Simulation summary

Task: estimate the LDA result for TiZr<sub>2</sub>HfO<sub>8</sub> [Pm, no. 6] (+0.5% [001] uniaxial strain).
Answer: hole eff. mass (directional harmonic avg.) 2.485 m_e, strain-induced change in total energy 0.032 meV/atom and σ (uniaxial, tension positive) 0.201 GPa

Q: What does GFN1-xTB (tight binding) give for B<sub>4</sub>N<sub>2</sub>AsP [P1, no. 1] (+1% [001] uniaxial strain)?
A: The volume is 10.2 Å³/atom.

Task: estimate the LAK result for a sheet of Sb<sub>4</sub>Se<sub>3</sub>Te<sub>3</sub>.
Answer: IP 5.19 eV

Task: estimate the PBEsol+D3(BJ) result for NaLiSe2 [P63/mmc] (remark: doubtful: it includes the strain energy of another functional's geometry).
Answer: E<sub>f</sub> -0.83 eV atom⁻¹

Q: What does rev-vdW-DF2 give for BN [Fmm2, no. 42]?
A: The density ρ is 2.303 g/cc, the average nearest-neighbour interatomic distance is 1.449 angstrom, the unit cell dimension a is 2.512 angstrom, the unit-cell parameter b is 6.557 angstrom, the c lattice constant is 4.344 angstrom and the minimum distance from B to any other atom is 1.449 angstrom.
When BN (cubic, zincblende, F-43m) is measured, the density is 3.48 g/cm³ (theoretical density).

Q: What does LDA give for Zr2MoRu3Si3 [Amm2]?
A: The volume is 14.7 Å³/atom.

Q: What does HSE06 give for Ga<sub>2</sub>PAs [P3m1, no. 156]?
A: The calculated band-gap energy is 1.61 eV.
Measurements on GaP0.5As0.5 (alloy, F-43m) find a band gap of 2.05 eV.

Q: What does rev-vdW-DF2 give for AlB<sub>3</sub>N<sub>2</sub>P<sub>2</sub> [Cm, no. 8]?
A: The hole eff. mass (directional harmonic avg.) is 0.451 m_e.

Q: What does GGA-PBEsol give for pyrite-type ZnSe<sub>2</sub>?
A: The E<sub>f</sub> is -0.34 eV atom⁻¹.

Task: estimate the r²SCAN result for rock-salt ScS [Fm-3m] (-1% biaxial strain in the (001) plane) (remark: without LO-TO splitting).
Answer: highest-frequency Γ mode without LO–TO splitting 336 cm^-1

Q: What does optB88-vdW give for V2O5 [Pmmn] (on the lattice of Ta2O5)?
A: The calculated direct gap E<sub>g</sub>,dir is 1.079 eV.
Measurements on unstrained V2O5 (Pmmn) find a smallest direct gap of 2.3 eV (powder, diffuse reflectance).

Q: What does LDA give for Y2GeSiO7 [Cm] (remark: doubtful: it includes the strain energy of another functional's geometry)?
A: The E<sub>f</sub> is -3.22 eV atom⁻¹.